DFT results

With GGA-PBEsol, we obtain for a (110) slab of MgCdSSe [P4/mmm, tetragonal] (16.3-Å-thick slab) an E_vac − EF of 4.93 eV.

Calculations on a neutral vacancy on the Ti sublattice (V_Ti) in Ti2TaMo6 [C2/m, monoclinic] (supercell of 27 atoms) with PBEsol+DMFT yield a max. long-lived d moment (PM state) of 0.202 Bohr magnetons and a largest unscreened (instantaneous) d-shell local moment of 1.783 Bohr magnetons.

Calculations on Bi substituting for Sn in stannite Cu2CdSnS4 [I-42m] (1 in 4) with r2SCAN meta-GGA yield an a-axis lattice constant of 5.608 angstrom, a cell parameter along the c axis of 10.96 angstrom, an avg. dopant–NN distance (4 neighbors) of 2.638 angstrom and a volume change per atom of 1.592 %.

With HSE06 hybrid DFT, we obtain for a Ni atom occupying an Al lattice site (Ni_Al) in CuHg2AlTe4 [Pmn21, orthorhombic] (1/4 substitution) a calculated largest energy gap near the Fermi level of 0.330 eV and a calculated ε(lowest unoccupied) − ε(highest occupied) of 0.000 eV.

Calculations on a (101) slab of MgHf4Zn [P4/mmm, tetragonal] (12.2-Å-thick slab) with r2SCAN meta-GGA yield an E_vac − EF of 3.34 eV.

Calculations on W4Se7S [Cm, monoclinic] with r2SCAN+D3(BJ) yield a mean bond length at the Se site for 3-fold coordination of 2.529 angstrom and a mean bond length at the S site for 3-fold coordination of 2.413 angstrom.

With HSE06 hybrid DFT, we obtain for the (110) surface of ZnMoO4 [P2/c] (10.8 Å film) a specific surface energy of 0.43 J m⁻².

Calculations on the (10-10) surface of Sc3Cu3SiGe2 [P-62m] (22.2 Å film) with r2SCAN meta-GGA yield a specific surface energy of 1.77 J m⁻².

Calculations on a (001) slab of Sc2TiMnSi2 [P-4m2, tetragonal] (7.0-Å-thick slab) with DFT-LDA yield a net magnetization of 0.25 μ_B/atom.

With r2SCAN meta-GGA, we obtain for the (010) surface of Y2Rh2Zn [C2/c] (5.3 Å film) a density of states N(E) averaged over approximately EF ± 0.2 eV of 0.610 states/eV per atom.

Calculations on AlInB4N2Sb4 [Cm, monoclinic] with GGA-PBEsol yield a mixing energy relative to AlB2NSb2 and InB2NSb2 in the P3m1 structure of -14.52 meV/atom.

With LDA+U, we obtain for Ni2SiO4 [Fd-3m] a largest local magnetic moment (spin contribution) of 1.760 Bohr magnetons. Measurements on Ni2SiO4 (Pnma) find an ordered moment of 2.08 μB (for Ni, the larger of two sites' moments, at 2 K, by neutron diffraction, on a powder).

Calculations on a (10-10) slab of La3Pd6Zn2Al [P-3m1, trigonal] (9.8-Å-thick slab) with r2SCAN meta-GGA yield an avg. NN distance rNN of 2.649 angstrom, a film thickness measured between the outermost atomic centers of 8.315 angstrom and a minimum nearest-neighbour distance of 2.491 angstrom.

Calculations on a (110) slab of ScAgZnAl [F-43m, cubic] (4.5-Å-thick slab) with HSE06 hybrid DFT yield an E_vac − EF of 4.08 eV.

Calculations on a neutral vacancy on the O sublattice (V_O) (next to 1 Te) in Ba2La2NiTe2O12 [R-3, rhombohedral] (supercell of 38 atoms) with GGA-PBEsol yield a M_tot per cell of 4 Bohr magnetons and a largest local magnetic moment (spin contribution) of 1.545 Bohr magnetons.

Calculations on Ba8Pt2Pd3 [C2/m, monoclinic] with r2SCAN meta-GGA yield an a-axis lattice constant of 15.84 angstrom, a b of 9.191 angstrom and a cell parameter along the c axis of 7.932 angstrom.

With HSE06 hybrid DFT, we obtain for the (100) surface of CaZn2Si2 [I4/mmm] (8.3 Å film) (remark: doubtful) a density of states N(E) averaged over approximately EF ± 0.2 eV of 0.260 states/eV per atom.

Calculations on a Ni atom occupying a Ru lattice site (Ni_Ru) (site 4 of 6) in MoRu5 [P-6m2, hexagonal] (x_Ni = 3.33%) with r2SCAN meta-GGA yield an a-axis lattice constant of 2.715 angstrom, a cell parameter along the c axis of 25.90 angstrom, an avg. dopant–NN distance (12 neighbors) of 2.691 angstrom and a volume change per atom of -0.526 %.

Calculations on WMo2Te6 [P-6m2] with HSE06 hybrid DFT yield a calculated largest energy gap near the Fermi level of 1.234 eV and a calculated ε(lowest unoccupied) − ε(highest occupied) of 1.234 eV.

With PBEsol+DMFT, we obtain for a Ru atom occupying a Fe lattice site (Ru_Fe) (site 1 of 2) in Fe4Ir7Ni [P-3m1, trigonal] (x_Ru = 25%) a max. long-lived d moment (PM state) of 1.946 Bohr magnetons and a largest unscreened (instantaneous) d-shell local moment of 2.486 Bohr magnetons.

Calculations on a neutral vacancy on the C sublattice (V_C) (site 3 of 3) in Ti2Hf3C3N2 [R3m, rhombohedral] (pure-element reservoirs, 40-atom supercell) with SevenNet-0 (machine-learned potential) yield a ΔEf of 1.55 eV.

Calculations on the (11-20) surface of AuAgCuIn [P3m1] (4.5 Å film) with SOGGA (remark: doubtful: it includes the strain energy of another functional's geometry) yield a specific surface energy of 1.03 J m⁻².

Calculations on a neutral vacancy on the Se sublattice (V_Se) (4-fold site) in Ag4Sn3Se8 [R-3m, rhombohedral] (supercell of 30 atoms) with r2SCAN meta-GGA yield a density of states N(E) averaged over approximately EF ± 0.4 eV of 0.361 states/eV per atom.

With PBEsol+DMFT, we obtain for Co3NiAu2Cu2N2 [Fmmm, orthorhombic] a max. long-lived d moment (PM state) of 1.118 Bohr magnetons, a largest unscreened (instantaneous) d-shell local moment of 1.644 Bohr magnetons and a ratio of the quasiparticle effective mass to the band mass of 3.827.